We ran DFT-r2SCAN on Cd3ZnSTe3 in R3m (+1.5% biaxial strain in the (11-20) plane) and found that its calculated minimum direct energy gap is 0.582 eV. When monoclinic tin tantalum niobium oxide SnTaNbO$_{6}$ in #8 (-0.5% (001) biaxial strain) is calculated with Hartree-Fock (remark: doubtful: the cell isn't fully relaxed), the calculated minimum direct energy gap is 10.79 eV. We ran DFT-HSE06 on tetragonal sodium silver sulfide NaAgS in #129 and found that its calculated minimum direct energy gap is 1.284 eV. When cubic cesium sodium selenide Cs$_{3}$NaSe in #221 is calculated with DFT-HSE06, the calculated minimum direct energy gap is 0.895 eV. When tetragonal cesium lead fluoride CsPb$_{2}$F$_{5}$ in #139 (+0.8% uniaxial strain parallel to [100]) is calculated with DFT-HSE06, the calculated minimum direct energy gap is 4.818 eV. We ran DD-RSH-CAM on 2H-SiC in P63mc and found that its calculated minimum direct energy gap is 5.382 eV. In the lab, SiC (3C, F-43m) shows a smallest direct gap of 6.0 eV (298 K). We ran GW (G₀W₀@HSE06) on tetragonal gallium nitride GaN in #136 (4 GPa) and found that its calculated minimum direct energy gap is 3.739 eV. Experimentally, GaN (2H, P63mc) at ambient pressure has a band gap of 3.4 eV. When hexagonal LiO (+1.6% biaxial strain parallel to (10$\bar{1}$0), zero out-of-plane strain) is calculated with DFT-HSE06, the calculated minimum direct energy gap is 4.117 eV. Experiment gives unstrained LiO (P63/mmc) an optical gap of 3.0 eV (powder, 295 K, UV/Vis diffuse reflectance). We ran HSE12 on Sc2Se2Te in Immm (+0.5% biaxial strain in the (100) plane) and found that its calculated minimum direct energy gap is 2.436 eV. We ran mBJ on trigonal barium calcium selenide Ba$_{2}$CaSe$_{3}$ in #164 (fixed Ba$_{2}$CaTe$_{3}$ cell) and found that its calculated minimum direct energy gap is 3.364 eV. We ran GW (G₀W₀@r²SCAN) on monoclinic Li$_{2}$YInSeS$_{3}$ in #6 and found that its calculated minimum direct energy gap is 2.382 eV. When Zn2SiO4 in I-42d is calculated with r²SCAN+D3(BJ)-ATM, the calculated minimum direct energy gap is 3.521 eV. When Zn2SiO4 (willemite, R-3) is measured, the band gap is 5.4 eV.